DFT results

r²SCAN gives tantalum tungsten carbide (Ta6WC7) (C2/m, no. 12) a length of lattice vector a of 9.966 angstrom, a cell length b of 4.445 angstrom, a lattice constant c of 7.050 angstrom, a density of 14.54 g/cm^3, a mean nearest-neighbour distance of 2.214 angstrom and a conventional-cell β of 98.14 deg. GGA-PBE predicts that magnesium cadmium zinc telluride (MgCd2ZnTe4) (Cm, no. 8) (+0.5% uniaxial strain along [001]) has a length of lattice vector a of 15.17 angstrom, a cell length b of 4.573 angstrom, a lattice constant c of 7.991 angstrom, a density of 5.017 g/cm^3, a mean nearest-neighbour distance of 2.763 angstrom and a distance from zinc to the closest atom in its first coordination shell of 2.682 angstrom. GGA-PBE gives lutetium iron carbide (Lu2Fe17C3) (R-3m, no. 166) a length of lattice vector a of 8.545 angstrom and a lattice constant c of 12.50 angstrom. GGA-PBE predicts that cobalt nickel silicide (Co2NiSi6) (Immm, no. 71) (at 5 GPa) has a length of lattice vector a of 3.765 angstrom, a cell length b of 5.326 angstrom, a lattice constant c of 11.28 angstrom, a density of 5.065 g/cm^3, a mean nearest-neighbour distance of 2.296 angstrom and a distance from nickel to the closest atom in its first coordination shell of 2.315 angstrom. GGA-PBE gives zirconium cobalt germanide (Zr4Co7Ge6) (Im-3m, no. 229) a length of lattice vector a of 7.882 angstrom, a density of 8.228 g/cm^3, a mean nearest-neighbour distance of 2.521 angstrom, a distance from cobalt to the closest atom in its first coordination shell of 2.433 angstrom and a d_max from Co to its first coordination shell of 2.513 angstrom. GGA-PBEsol gives zirconium tantalum carbide (Zr2Ta3C5) (R-3m, no. 166) (-3.6% biaxial strain in the (0001) plane) a length of lattice vector a of 3.085 angstrom, a lattice constant c of 40.25 angstrom, a density of 11.79 g/cm^3, a mean nearest-neighbour distance of 2.214 angstrom, a distance from tantalum to the closest atom in its first coordination shell of 2.187 angstrom and a d_max from Ta to its first coordination shell of 2.208 angstrom. GGA-PBE gives AgCuS (copper silver sulfide) (Cmcm, no. 63) (-3.6% biaxial strain in the (010) plane) a length of lattice vector a of 3.831 angstrom, a cell length b of 7.049 angstrom, a lattice constant c of 8.164 angstrom, a density of 6.131 g/cm^3, a mean nearest-neighbour distance of 2.336 angstrom and a distance from silver to the closest atom in its first coordination shell of 2.443 angstrom. As measured, AgCuS (Cmcm) has a = 4.06, b = 6.66, c = 7.99 Å (diffraction, on the paper's own axes). As measured, unstrained AgCuS (stromeyerite, Cmcm) has a density of 6.26 g/cm³. GGA-PBEsol gives Li4C2PN3 (Amm2) (-1.2% uniaxial strain along [001]) a length of lattice vector a of 5.720 angstrom, a cell length b of 5.663 angstrom, a lattice constant c of 8.860 angstrom, a density of 1.444 g/cm^3, a mean nearest-neighbour distance of 1.605 angstrom and a distance from carbon to the closest atom in its first coordination shell of 1.218 angstrom. GGA-PBE gives Ni3Cu3Sn2 intermetallic (R-3m, no. 166) (at 20 GPa) a length of lattice vector a of 4.100 angstrom, a lattice constant c of 20.29 angstrom, a density of 10.19 g/cm^3, a mean nearest-neighbour distance of 2.504 angstrom, a distance from tin to the closest atom in its first coordination shell of 2.500 angstrom and a d_max from Sn to its first coordination shell of 2.932 angstrom. GGA-PBEsol gives barium strontium zirconium oxide (BaSrZr2O6) (Amm2, no. 38) (+2% biaxial strain in the (001) plane) a length of lattice vector a of 8.484 angstrom, a cell length b of 6.001 angstrom, a lattice constant c of 5.810 angstrom, a density of 5.652 g/cm^3, a mean nearest-neighbour distance of 2.234 angstrom and a distance from oxygen to the closest atom in its first coordination shell of 2.075 angstrom. r²SCAN gives layered perovskite rubidium lanthanum tantalate (+2% biaxial strain in the (110) plane) a length of lattice vector a of 3.898 angstrom, a lattice constant c of 11.47 angstrom, a density of 6.657 g/cm^3, a mean nearest-neighbour distance of 2.120 angstrom, a distance from tantalum to the closest atom in its first coordination shell of 1.793 angstrom and a d_max from Ta to its first coordination shell of 1.996 angstrom. Measurements on unstrained RbLaTa2O7 (tetragonal layered perovskite, P4/mmm) find a = 3.881, c = 11.121 Å (powder, X-ray diffraction). r²SCAN gives breithauptite (nickel monoantimonide) (P6_3/mmc, no. 194) (+2% biaxial strain in the (0001) plane) a length of lattice vector a of 4.004 angstrom, a lattice constant c of 5.043 angstrom, a density of 8.557 g/cm^3, a mean nearest-neighbour distance of 2.578 angstrom, a distance from nickel to the closest atom in its first coordination shell of 2.522 angstrom and a d_max from Ni to its first coordination shell of 2.633 angstrom. In experiments on unstrained NiSb (breithauptite, niccolite type, P63/mmc), a = 3.942, c = 5.155 Å (298 K, X-ray diffraction) and the density is 8.639 g/cm³ (298 K, X-ray diffraction). rVV10 gives LaBaPI2 (P-6m2) (at 6 GPa) a length of lattice vector a of 4.570 angstrom, a lattice constant c of 10.85 angstrom, a density of 4.745 g/cm^3, a mean nearest-neighbour distance of 3.064 angstrom and a mean bond length between the La site and its 3 nearest neighbours of 2.639 angstrom. GGA-PBEsol gives AgNbO3 (silver metaniobate) (P4/mbm, no. 127) a length of lattice vector a of 5.495 angstrom, a lattice constant c of 3.949 angstrom, a density of 6.929 g/cm^3, a mean nearest-neighbour distance of 2.083 angstrom, a distance from oxygen to the closest atom in its first coordination shell of 1.975 angstrom and a d_max from O to its first coordination shell of 1.992 angstrom. When it is measured, a = 5.582, c = 3.959 Å (tetragonal P4/mbm, 733 K). When AgNbO3 (perovskite type) is measured, the density is 6.782 g/cm³ (X-ray cell volume). GGA-PBEsol predicts that a two-dimensional (2D) nanosheet of lutetium lanthanum telluride (LuLaTe6) has a length of lattice vector a of 4.307 angstrom, a mean nearest-neighbour distance of 3.102 angstrom, a height difference Δz between the highest and lowest atoms of 9.165 angstrom, a distance from tellurium to the closest atom in its first coordination shell of 3.045 angstrom and a d_max from Te to its first coordination shell of 3.359 angstrom. r²SCAN gives barium strontium niobium oxide (BaSrNb2O6) (P4/mmm, no. 123) a length of lattice vector a of 5.752 angstrom, a lattice constant c of 4.072 angstrom, a density of 6.247 g/cm^3 and a mean nearest-neighbour distance of 2.201 angstrom.